crystal & space group & case & experimental value & method & result \\
\hline
VFeSc2O6 & R3 & (0001)-plane biaxial strain: -1.6% & - & DFT (r2SCAN) & electronic density of states near the Fermi level (within about 0.2 eV) 0.561 states/eV per atom; spin polarisation of the electronic states near the Fermi level -4.66 %; largest single-site spin moment (m_max) 3.932 μB; strain energy per atom 6.938 meV atom⁻¹; average in-plane stress (σ_xx + σ_yy)/2 (tensile > 0) -6.199 GPa \\
SnCoTiLi & F-43m & - & - & DD-r2SCANH & calculated lowest direct band-gap energy E_dir 1.880 eV \\
C6H3F3 & C2/c & - & - & SCAN+rVV10 & calculated lowest direct band-gap energy E_dir 4.754 eV \\
Ga3ZnCo4 & P4/mmm & - & - & DFT (r2SCAN) & a-axis lattice constant 2.842 Å; c-axis length 11.35 Å; theoretical density 9.240 g/cc; average nearest-neighbor distance 2.441 Å \\
Mn3P & Cmcm & uniaxial strain ∥ [010]: -2.4%, transverse dimensions constant & - & DFT-PBEsol & electronic density of states near the Fermi level (within about 0.2 eV) 0.904 states/eV per atom; spin polarisation of the electronic states near the Fermi level -22.38 %; largest single-site spin moment (m_max) 1.506 μB; stress along the uniaxial loading direction (positive for tension) -10.50 GPa \\
La2BiAs & P4/mmm & - & - & DFT-PBEsol & electronic density of states near the Fermi level (within about 0.2 eV) 0.116 states/eV per atom; Hill shear modulus 34.49 GPa; Hill-averaged Young's modulus 87.01 GPa; elastic tensor component C11 104.5 GPa; elastic tensor component C12 60.92 GPa; elastic tensor component C13 16.55 GPa \\
HfS2 & P63/mmc & - & HfS2 (P-3m1): refractive index = 2.49 & MS-PBEl & strong-absorption onset (α = 10 μm⁻¹) 1.633 eV; R(589 nm) 32.30 %; refractive index at 589 nm 3.086; extinction coefficient at 589 nm 1.240; refractive index at 193 nm 2.530; extinction coefficient at 193 nm 1.743 \\
Co3Ni4 & I4/mmm & +1.6% uniaxial strain along [001] & - & PBEsol+DMFT & largest long-lived d-shell local moment in the paramagnetic state 1.037 μB; largest instantaneous d-shell magnetic moment 1.660 μB; effective mass enhancement 2.339 \\
Nb3Ta3HfC7 & R3m & - & - & GAM & electronic density of states near the Fermi level (within about 0.4 eV) 0.320 states/eV per atom \\
SrPb2Te3 & P-3m1 & - & - & optB88-vdW & calculated bandgap energy 1.27 eV \\
ZrAg2Cl6 & R-3 & - & - & PET-MAD-S 1.6+D3(BJ) (machine-learned potential) & lowest zone-centre optic mode frequency (negative when imaginary) 38.51 cm⁻¹ \\
MoSnTe4 & Cm & - & - & r2SCAN+rVV10 & volume 28.6 Å³/atom \\
Sn2BO3Br & P321 & - & - & MACE-MPA-0 (machine-learned potential) & Hill shear modulus 13.18 GPa; Hill-averaged Young's modulus 34.47 GPa; elastic tensor component C11 68.56 GPa; elastic tensor component C12 42.05 GPa; elastic tensor component C13 12.35 GPa; elastic tensor component C33 32.66 GPa \\
MoAl5 & P321 & - & volume = 15.45 Å³/atom (diffraction) & hybrid DFT (HSE06) & volume 15.2 Å³/atom \\
Nb2NiAl3 & R-3m & - & - & MACE-MPA-0 (machine-learned potential) & lowest zone-centre optic mode frequency (negative when imaginary) 103.8 cm⁻¹ \\
PdNiNa2Cs2Se4 & Pmm2 & - & - & DFT-PBEsol & lowest zone-centre optic mode frequency (negative when imaginary) -44.61 cm⁻¹ \\
rutile-type ZrO2 & P42/mnm & - & ZrO2 (P21/c): volume = 11.72 Å³/atom (diffraction) & DFT-PBEsol & volume 12.7 Å³/atom \\
Nb2Ga & I4/mmm & on the lattice of Nb2Sn & - & DFT (LDA) & electronic density of states near the Fermi level (within about 0.2 eV) 1.051 states/eV per atom; mean magnitude of the group velocity on the Fermi surface 2.592 10⁵ m/s \\
cubic perovskite ZrBaO3 & - & P4/mbm before relaxation & - & DFT-PBEsol & highest Γ-point phonon frequency of the simulation cell 770.8 cm⁻¹; total-energy difference E − E_I4/mcm 1.29 meV atom⁻¹ \\
Cd7BeS6Se2 & P3m1 & +1% biaxial strain in the (11-20) plane & - & DFT (r2SCAN) & volume 25.1 Å³/atom \\
wurtzite CuH & - & (0001)-plane biaxial strain: -2.4% & - & DFT-PBEsol & out-of-plane strain ε_⊥ for the (0001) orientation 2.742 % \\
RhIrBaO6 & P-31c & - & - & MACE-MPA-0 (machine-learned potential) & formation enthalpy -1.43 eV per atom \\
Sn2Te2Se & Cmc21 & [100] axis strained uniaxially by -0.75% & - & BEEF-vdW & electronic density of states near the Fermi level (within about 0.2 eV) 0.512 states/eV per atom \\
GaNa2I3 & C2/c & - & - & hybrid DFT (HSE06) & theoretical density 3.907 g/cc; average nearest-neighbor distance 3.243 Å; a-axis lattice constant 8.035 Å; b lattice parameter 13.90 Å; c-axis length 8.016 Å; β (conventional cell) 109.5 degrees \\